First-principles data

When Ta2NbWC4 [P-6m2] (under biaxial strain of -3% in the (0001) plane) is calculated with MACE-MPA-0 (machine-learned potential), the average volume per atom is 10.8 A^3/atom.
We ran GGA-PBEsol on ordered Cd0.5Hg0.5S [P-4m2] and found that its average volume per atom is 25.2 A^3/atom.
When CoPtCu2 [Pmmm] is calculated with EAM (force field), the average volume per atom is 11.9 A^3/atom.
Measurements on NiGe (Pnma) find a volume of 13.40 Å³/atom (diffraction). We ran PET-OMat-S (machine-learned potential) on NiGe [P6/mmm] and found that its average volume per atom is 14.4 A^3/atom.
We ran DFT-LDA on CoPtSi2 [Pm] and found that its average volume per atom is 12.9 A^3/atom.
When CdCl2-type NiI2 [R-3m] is calculated with rev-vdW-DF2 (remark: not the ground state), the average volume per atom is 28.8 A^3/atom.
We ran GGA-PBE on Co4Al3Fe [P4/mmm] (under biaxial strain of +2% in the (100) plane) and found that its average volume per atom is 11.9 A^3/atom.
When CsTe2O6 (Fd-3m) is measured, the volume is 15.27 Å³/atom (233 K, diffraction). We ran r²SCAN on CsTe2O6 [Fd-3m] and found that its average volume per atom is 15.8 A^3/atom.
We ran r²SCAN on CuGa4 [Im-3m] and found that its average volume per atom is 18.0 A^3/atom.
We ran GGA-PBE on CaV2As2 [P-3m1] (under biaxial strain of +1.5% in the (0001) plane) and found that its average volume per atom is 20.1 A^3/atom.
We ran EAM (force field) on Cu5Co3 [P-6m2] and found that its average volume per atom is 12.8 A^3/atom.
When HfTiN [Pmn21] is calculated with GGA-PBEsol, the average volume per atom is 13.6 A^3/atom.
We ran PBE+D3(BJ) on Al2Bi2Te3 [R-3m] and found that its average volume per atom is 28.4 A^3/atom.
We ran vdW-DF-cx on half-Heusler LiMgBi [F-43m] and found that its average volume per atom is 26.5 A^3/atom.
We ran GFN1-xTB (tight binding) on SnSi7 [R3] and found that its average volume per atom is 20.5 A^3/atom.
We ran AM05 on ordered Na0.6Li0.4Cl [C2/m] and found that its average volume per atom is 20.6 A^3/atom.